DFT results

PET-OMat-S (machine-learned potential) predicts that HfRuIrAl (F-43m) (remark: without LO-TO splitting) has a top zone-centre optical mode of 271 cm⁻¹.

r²SCAN gives BaSrGa4O8 (F-43m) a theoretical energy gap of 2.18 eV.

r2SCAN+rVV10 predicts that SrPb2O2Br2 (C2/m) (remark: without LO-TO splitting) has a top zone-centre optical mode of 421 cm⁻¹.

MACE-MPA-0+D3(BJ) (machine-learned potential) gives AlRhF6 (R-3) (-1.5% uniaxial strain along [1-100]) a V/N of 11.4 Å3/atom.

r²SCAN gives ordered Ga0.25Al0.75N (P-43m) (biaxially strained by -1.5% in the (111) plane) an a-axis length of 4.365 Å, a volumetric mass density of 4.127 g/cc, a mean nearest-neighbour distance of 1.879 Å, a distance from nitrogen to the closest atom in its first coordination shell of 1.871 Å, a maximum distance from N to its first-shell neighbors of 1.945 Å and a lattice strain Δd/d_0 of the (111) planes of 0.569 %.

r²SCAN gives cubic perovskite CsYbCl3 (Pm-3m) (remark: without LO-TO splitting) a top zone-centre optical mode of 236 cm⁻¹.

HSE gives GaAl5SbAs5 (P3m1) a volumetric mass density of 4.050 g/cc, a mean nearest-neighbour distance of 2.481 Å, an a-axis length of 4.064 Å, a c of 20.09 Å and a ⟨d⟩ from the Sb site to its 4 NNs of 2.596 Å.

PET-OMat-S (machine-learned potential) gives PbSi4C (Imm2) ([010] axis strained uniaxially by -1.2%) (remark: without LO-TO splitting) a top zone-centre optical mode of 567 cm⁻¹.

HSE predicts that TaZrSi4 (Cm) (remark: doubtful: it includes the strain energy of another functional's geometry) has a ΔE_f of -0.06 eV per atom.

r²SCAN gives TiNb2RuN4 (P-3m1) (in the TiMo2RuN4 lattice) a mean nearest-neighbour distance of 2.146 Å and a ⟨d⟩ from the Nb site to its 6 NNs of 2.177 Å.

r²SCAN predicts that AgInTe2 (I-42m) (biaxially strained by +0.5% in the (110) plane) has a V/N of 35.4 Å3/atom. As measured, unstrained AgInTe2 (I-42d) has a volume of 33.02 Å³/atom (diffraction).

GGA-PBEsol gives NbAlC (P4/nmm) a ρ_0λ along c of 15.64 10⁻¹⁶ Ω m².

GGA-PBEsol predicts that KLiZnS2 (I-4m2) has a frequency of the lowest Γ-point optical mode (negative values denote imaginary frequencies) of 82.01 cm⁻¹, a mean phonon thermal conductivity κ_ph at a temperature of 300 K of 2.800 W/(m·K), a κ_L (⊥ c, 300 K) of 3.557 W/(m·K), a κ_L,c(300 K) of 1.286 W/(m·K) and an average lattice thermal conductivity of the isotopically pure crystal at 300 K of 2.852 W/(m·K).

GGA-PBEsol predicts that Ag2CdZrS4 (I-42m) (-1.5% equibiaxial strain in (100), other strain components zero) (remark: without LO-TO splitting) has a top zone-centre optical mode of 366 cm⁻¹.

HSE gives Zn3Al3SbAs2Se3 (Cm) an energy relative to the composition-weighted average of ZnAlAsSe and ZnAlSbSe in their R3m forms of 1.821 meV/atom.

EAM (force field) gives Ni2CuAl2 (P3m1) a V/N of 15.0 Å3/atom.

r2SCAN+D3(BJ) gives Au2N2C2SO (Pm) (biaxially strained by +3% in the (001) plane) an energy relative to the unstrained structure of 1.496 meV/atom and a mean in-plane stress (negative in compression) of 0.401 GPa.

GGA-PBEsol gives AgZnAlS3 (Cm) a total (electronic + ionic) dielectric constant of 8.8.

PET-OMat-S+D3(BJ) (machine-learned potential) predicts that BaMg2P2O8 (R-3) has an elastic stiffness c44 of 52.90 GPa, an isotropic Poisson ratio (VRH) of 0.207, a longitudinal sound speed in the polycrystalline material of 6.291 km/s, an isotropic aggregate V_S of 3.823 km/s and a θ_D from elastic constants of 546.9 K.

r2SCAN+D3(BJ) gives Tl2Ga2S3Te (P3m1) a ΔE_f of -0.39 eV per atom.

GGA-PBEsol predicts that CsCl2 (I4/mmm) has a total (electronic + ionic) dielectric constant of 9.1.

LDA gives ZnBiI (Cmcm) (+1.6% uniaxial strain along [001]) a V/N of 34.1 Å3/atom.

r2SCAN+D3(BJ) predicts that SnO2 (P6322) has a ΔE_f of -1.38 eV per atom. As measured, SnO2 (tetragonal, P42/mnm) has a formation enthalpy of -580.7 kJ/mol (298 K).

LDA predicts that ordered Cd0.75Mg0.25S0.25Te0.75 (P3m1) has a V/N of 30.6 Å3/atom.